Formula  Symmetry  System  Theory  Remark  Result  expt.
orthorhombic SnP2O6  No. 61  -  r2SCAN+rVV10  -  net spin moment 0.00 Bohr magnetons per atom  -
rhombohedral potassium neodymium oxide KNdO2  No. 166  -  hybrid DFT (HSE06)  4f levels left out  calculated Eg (direct) 5.22 eV; calculated band gap with SOC 5.10 eV  -
PdSnSe2  Pmn21  -  DFT (r2SCAN)  -  formation enthalpy -0.41 eV per atom  -
Pt3Rh2Se10  P-3m1  -  r2SCAN+rVV10  -  average volume per atom 20.2 Å³/atom  -
monoclinic Ge4SiSe6  No. 9  -  r2SCAN+rVV10  -  formation enthalpy -0.18 eV per atom  -
monoclinic Fe4Rh3 intermetallic  No. 12  (311) slab  DFT (r2SCAN)  -  electron work function 4.74 eV  -
ThFe3Al2  Cmmm  (010) surface  DFT (r2SCAN)  -  surface energy 1.83 J m⁻²  -
tetragonal silver mercury oxide Ag2HgO2  No. 96  -  DFT (r2SCAN)  -  net spin moment 0.00 Bohr magnetons per atom  -
hexagonal potassium phosphide K3P  No. 194  -  r2SCAN+rVV10  -  net spin moment 0.00 Bohr magnetons per atom  -
cubic Zr6Ni7Al16 intermetallic  No. 225  -  DFT (r2SCAN)  -  elastic shear modulus 101 GPa; Young's modulus E 244 GPa  -
rock-salt CaS  -  -  DFT (r2SCAN)  -  formation enthalpy -2.46 eV per atom  formation enthalpy -480 kJ/mol (298 K)
cubic calcium osmium germanide Ca3Os4Ge4(310) slab  No. 217  -  DFT (r2SCAN)  perhaps lowered by a distortion  surface energy 1.58 J m⁻²  -
monoclinic Ag2HgSiSeS3  No. 7  -  r2SCAN+rVV10  -  bulk modulus B0 50 GPa  -
trigonal calcium silver telluride CaAg2Te2  No. 164  -  hybrid DFT (HSE06)  -  calculated Eg 1.80 eV  -
cubic lanthanum indium aluminum oxide La8InAl7O24  No. 221  -  r2SCANh  -  average volume per atom 11.2 Å³/atom  -
orthorhombic YPdCu intermetallic  No. 63  (130) slab  the study of adsorption in HSE06 (starting from r2SCAN's structures)  -  ΔE_C* (HSE06) 3.122 eV; adsorption energy E_ads of CH3 calculated with the HSE06 hybrid functional 0.59 eV; difference in adsorption energy (C minus CH3) at the HSE06 level 2.53 eV  -
hexagonal zirconium osmium silicide ZrOsSi  No. 189  nonmagnetic calculation  DFT (r2SCAN)  -  calculated Eg 0.00 eV  ZrOsSi (Pnma): band gap 0 eV (a metal, no gap)
orthorhombic tantalum nickel silicide TaNiSi(101) slab  No. 62  -  the study of adsorption in HSE06+D4 (starting from r2SCAN's structures)  -  H adsorption energy (HSE06+D4) -1.167 eV  -
tetragonal Ni47Ge16Si  No. 139  -  DFT (r2SCAN)  -  crystallographic density Dx 9.27 g/cm^3; E_compound − E_competing phases 16 meV per atom; E_coh 4.71 eV per atom; DOS at the Fermi level 0.30 per eV per atom  -
HfTaPd6  P4/mmm  (113) surface  DFT (r2SCAN)  -  electron work function 4.50 eV  -
orthorhombic zirconium indium nitride Zr3InN  No. 63  -  r2SCAN+rVV10  -  average volume per atom 18.4 Å³/atom  -
tetragonal KNaNdTaO5  No. 129  -  hybrid DFT (HSE06)  4f levels left out  calculated Eg (direct) 4.99 eV  -
orthorhombic silver cadmium indium sulfide AgCd2InS4  No. 31  -  DFT (r2SCAN)  -  crystallographic density Dx 4.77 g/cm^3; E_compound − E_competing phases 1 meV per atom; E_coh 3.10 eV per atom  -
tetragonal La2Be2GeO7  No. 113  -  DFT (r2SCAN)  -  net spin moment 0.00 Bohr magnetons per atom  -